Simulation summary

We ran LDA (VWN) on anatase-type zirconia [I4_1/amd] and found that its theoretical min. direct gap is 4.066 eV. Experimentally, ZrO2 (monoclinic, P21/c) has a smallest direct gap of 5.3 eV (electron energy loss spectroscopy).

We ran GGA-PBEsol on RbYS2 (rubidium yttrium sulfide) [R-3m] (biaxially strained by +1% in the (11-20) plane) and found that its volume is 27 Å³ per atom. Measurements on unstrained RbYS2 (R-3m) find a volume of 26.95 Å³/atom (302 K, diffraction).